r²SCAN+D3 run on α-tellurium dioxide in P4_12_12 finished: static dielectric constant = 22 [experiment: static permittivity = 23.4 (single crystal, 298 K)]
revPBE+D3 run on montebrasite (LiAl(PO4)(OH)) finished: static dielectric constant = 7
HSE06+D3 run on layered perovskite neodymium dititanate finished: static dielectric constant = 32 [experiment: static permittivity = 36 (ceramic, microwave)]
BLYP run on cubic strontium fluoride finished: static dielectric constant = 8 [experiment: static permittivity = 6.5 (300 K, at 500 Hz-100 GHz)]
revPBE+D3 run on BaEr2ZnO5 in Pnma finished: static dielectric constant = 20 [experiment: static permittivity = 16.3 (ceramic, at 9.9 GHz)]
r²SCANh run on CaTa4O11 in P6_322 finished: static dielectric constant = 36 [experiment: static permittivity = 52.3 (along c, LCR meter)]
LDA run on CaTe2O5 in P21/c finished: static dielectric constant = 13 [experiment: CaTe2O5 (phase not stated): static permittivity = 19.3 (ceramic, at 10 GHz)]
PBEsol run on paraelectric antimony sulfoiodide finished: static dielectric constant = 51 [experiment: SbSI (phase not stated): static permittivity = 2000 (273 K, at 100 kHz)]
r²SCAN+rVV10, with HSE06's ε∞ run on copper sulfate in Pnma finished: static dielectric constant = 7 [experiment: static permittivity = 10.3 (298 K, at 60 MHz)]
B3LYP run on cubic perovskite rubidium manganese fluoride finished: static dielectric constant = 9 [experiment: static permittivity = 7.1 (single crystal, infrared reflectivity at room temperature)]
r²SCANh run on columbite calcium metaniobate finished: static dielectric constant = 18 [experiment: static permittivity = 18.1 (powder, microwave dielectric measurement)]
BLYP run on K2Mo3O10 in C2/c finished: static dielectric constant = 10 [experiment: static permittivity = 5.6 (ceramic, microwave, sintered at 520 C)]
PBEsol run on double perovskite lanthanum magnesium titanate finished: static dielectric constant = 32 [experiment: static permittivity = 28.4 (powder, Hakki-Coleman microwave resonator)]
LDA run on chalcopyrite cadmium tin phosphide in I-42d finished: static dielectric constant = 16 [experiment: static permittivity = 11.8 (chalcopyrite, 300 K, unpolarized, infrared)]
r²SCAN0 run on scheelite-type potassium periodate finished: static dielectric constant = 5 [experiment: static permittivity = 5.09 (scheelite structure, polycrystal, 298 K)]
PBE+U run on LiMgVO4 in Cmcm finished: static dielectric constant = 10 [experiment: static permittivity = 9.1 (microwave dielectric measurement)]